tetragonal scheelite NbLuO₄, +1.6% biaxial strain in the (001) plane
functional: HSE06
theoretical direct gap Eg,dir: 5.547 eV
energy difference ΔE with respect to the unstrained lattice: 6.372 meV per atom
half-trace of the in-plane stress tensor (compression negative): 5.332 GPa

Nb₂TaSe₆H₃ in Cc, monoclinic
functional: rVV10
theoretical bandgap: 1.33 eV

TaTiZr₂S₈ in P-3m1, trigonal
functional: rev-vdW-DF2
formation energy per atom: -1.48 eV/atom

NiNa₂Cl₅ in I4mm, tetragonal
functional: LDA
remark: doubtful: the gap is so narrow that the bands may be inverted
mh* (harmonic average over directions): 2.470 m0

CrTa₂ in I4/mmm, tetragonal
functional: PBEsol
theoretical bandgap: 0.00 eV

RhMnAs in P-62m, hexagonal, spins up-up-down
functional: PBEsol
D(E) averaged from about 0.2 eV below to about 0.2 eV above EF: 0.906 states/eV per atom
degree of spin polarisation around EF: -4.29 %
maximum local spin moment: 3.336 μB
energy relative to the solution from a ferromagnetic initial guess: 181.1 meV per Mn atom
experimental value: RhMnAs (P-62m): ordered moment 3.55 μB (for Mn, roughly, at 6 K, by neutron diffraction)

Mo₃S₄Se₂ in Cm, monoclinic, at 2 GPa
functional: GW (G0W0 from HSE06)
theoretical bandgap: 1.25 eV

Pt₂TiS₃Se₃ in P3m1, trigonal, -0.8% biaxial strain in the (0001) plane
functional: r²SCAN+D3(BJ)
energy difference ΔE with respect to the unstrained lattice: 1.476 meV per atom
half-trace of the in-plane stress tensor (compression negative): -1.422 GPa

LuY₃La₂O₉ in P3m1, trigonal, -3.6% uniaxial strain along [0001]
functional: r²SCAN
energy difference ΔE with respect to the unstrained lattice: 6.946 meV per atom
stress along the uniaxial loading direction (positive for tension): -3.932 GPa

Cd₄GeSiO₈ in P2/m, monoclinic
functional: evGW0@r²SCAN
theoretical bandgap: 2.28 eV

SnZnAg₂S₃Te in Cm, monoclinic, Cm order with 67% unlike pairs
functional: PBEsol
formation energy per atom: -0.28 eV/atom

Pt₃Nb in Pm-3m, cubic, -1.5% uniaxial strain along [001]
functional: r²SCAN+SOC
cell volume per atom: 15.6 Å³/atom
experimental value: unstrained Pt3Nb (P21/m): volume 15.35 Å³/atom (diffraction)

CsIrF6 in R-3m
functional: MN15-L
magnetic moment per atom: 0.25 μ_B/atom

MnFeGe2 in P4/mmm, -2.25% biaxial strain in the (100) plane
functional: MACE-MPA-0 (machine-learned potential)
energy difference ΔE with respect to the unstrained lattice: 6.501 meV per atom
half-trace of the in-plane stress tensor (compression negative): -3.914 GPa

BiBa₂Br in R-3m, rhombohedral, -3% biaxial strain in the (0001) plane
functional: r²SCAN
cell volume per atom: 42.5 Å³/atom

Al₃Mo₄ in Fmmm, orthorhombic
functional: vdW-DF2
theoretical bandgap: 0.00 eV

PdFe₇ in I4/mmm, tetragonal
functional: LDA
cell volume per atom: 11.1 Å³/atom

AlMg₂Si₂ in Immm, orthorhombic
functional: LDA (VWN)
D(E) averaged from about 0.2 eV below to about 0.2 eV above EF: 0.356 states/eV per atom

Nb3Ru in Pm-3n
functional: r²SCAN
cell volume per atom: 17.0 Å³/atom

Al₃Au₈Mg₄Si in Pm-3m, cubic
functional: r²SCAN+rVV10
cell volume per atom: 16.5 Å³/atom

K4Ta3NbO12 in Im-3m
functional: PBEsol
conduction-band effective mass: 0.39 m0

CdAuF5 in P-1
functional: GLLB-SC
theoretical direct gap Eg,dir: 3.946 eV

YOI in R-3m, rhombohedral
functional: rev-vdW-DF2
theoretical direct gap Eg,dir: 2.303 eV

SnGe₂C₃Si₂ in P1, triclinic
functional: r²SCAN0
theoretical bandgap: 1.37 eV

BaSrFeSbO6 in F-43m
functional: SevenNet-0 (machine-learned potential)
longitudinal wave velocity of the polycrystalline aggregate: 6.377 km s⁻¹
isotropic aggregate VS: 3.651 km s⁻¹
Debye temperature from elastic constants: 508.7 K

Sn₄GeTe₅ in R-3m, rhombohedral
functional: r²SCAN0
cell volume per atom: 30.8 Å³/atom

Sr2Rh2GeSi in P4mm
functional: PBEsol
cell volume per atom: 23.6 Å³/atom

Al4P3Bi in I-42m, on the lattice of Ga4P3Bi
functional: r²SCAN
avg. NN distance rNN: 2.411 Å
mean bond length between the Al site and its 4 nearest neighbours: 2.456 Å

SnTa₂O₆ in C2/m, monoclinic, -2.4% biaxial strain in the (001) plane
functional: MACE-MPA-0 (machine-learned potential)
energy difference ΔE with respect to the unstrained lattice: 11.33 meV per atom
half-trace of the in-plane stress tensor (compression negative): -5.096 GPa

Sn₂CaO₅ in C2/c, monoclinic
functional: HSE06
cell volume per atom: 14.1 Å³/atom

Zn₂LiSbSe₄ in I-42m, tetragonal
functional: HSE06
theoretical bandgap: 1.37 eV

GaCuPt₂ in P4/mmm, tetragonal
functional: mBEEF
remark: doubtful
mean Fermi speed: 5.464 10⁵ m/s